Computed values

MgGa₂SiN₄ (Pmm2)
functional: r2SCAN
V/N: 11.1 Å^3/atom

BaAgO2 (P4/mmm)
functional: MACE-MPA-0 (machine-learned potential)
lowest zone-center optical phonon frequency (negative if imaginary): 84.39 cm-1

BaNaAuF₆ (C2)
functional: HSE06
heat of formation: -2.38 eV per atom

Na5Sn2 (R-3m)
functional: HSE06
DOS near E_F (about ±0.2 eV): 0.230 states/eV per atom

LaAg₃Al₂ (P6/mmm)
functional: GAM
V/N: 21.0 Å^3/atom
experiment: volume = 20.21 Å³/atom (diffraction)

Hf₂Nb₂VN₅ (P3m1)
functional: PET-OMAD-S (machine-learned potential)
G_H: 171.2 GPa
modulus of elasticity (Hill average): 426.6 GPa
elastic stiffness constant C11: 497.1 GPa
elastic stiffness constant C12: 146.5 GPa
elastic stiffness constant C13: 147.1 GPa
elastic stiffness constant C33: 660.2 GPa

KLaSe2 (R-3m), on the lattice of KSmSe2
functional: PET-OMat-S (machine-learned potential)
lowest zone-center optical phonon frequency (negative if imaginary): 96.75 cm-1

VFe₂ScN (P4/mmm)
functional: PET-OMat-S (machine-learned potential)
bulk elastic modulus: 109 GPa